Calculated properties

beta′-Cu4Ti
functional: PET-OMat-S (machine-learned potential)
remark: without LO-TO splitting
maximum zone-center phonon frequency (no LO-TO splitting): 258 cm⁻¹

Pt4Mn (space group I4/m)
functional: mBEEF
remark: not the ground state
enthalpy of formation: -0.3 eV atom⁻¹

GaAlSrGe2 (space group I-4m2)
functional: PET-MAD-S 1.6 (machine-learned potential)
remark: doubtful: it relaxed to a cell whose proportions differ from the given one's by over 8%
Hill shear modulus: 11.62 GPa
Young's modulus E in the Hill approximation: 32.27 GPa
second-order elastic constant C11: 85.05 GPa
second-order elastic constant C12: 35.04 GPa
second-order elastic constant C13: 35.37 GPa
second-order elastic constant C33: 58.29 GPa

rhombohedral lanthanum gallate, at 5 GPa
functional: DFT (PBEsol)
mean atomic volume: 11 Å³/atom
lab value: LaGaO3 (R-3c) at ambient pressure: volume = 11.91 Å³/atom (diffraction)

gamma-titanium aluminide, +1.2% shear strain between [001] and [110]
functional: DFT (r2SCAN)
remark: without LO-TO splitting
maximum zone-center phonon frequency (no LO-TO splitting): 316 cm⁻¹

In3NAs2 (space group P3m1), -1% biaxial strain in the (10-10) plane
functional: optB88-vdW
density of electronic states g(E) within roughly 0.2 eV on either side of the Fermi level: 0.124 states/eV per atom

ordered Sn0.125Si0.875C (space group F-43m)
functional: DFT (PBEsol)
bulk modulus K: 207 GPa

RuAg2Br6 (space group Fm-3m)
functional: OFR2
remark: not the ground state
calculated Eg: 0.0 eV

VNbTaN3 (space group Cm)
functional: r²SCAN+SOC
calculated Eg: 0.0 eV

Hf3N2 (space group R-3m), on the lattice of Ti3N2
functional: DFT (r2SCAN)
nearest-neighbor distance averaged over all atoms: 2.124 Å
Hf-site bond distance averaged over the first neighbor shell: 2.127 Å

Sc2SbSe (space group R-3m)
functional: SOGGA
mean atomic volume: 22 Å³/atom

Cu2B2S3Se (space group C2), +1% biaxial strain in the (001) plane
functional: DFT (PBEsol)
static dielectric constant: 10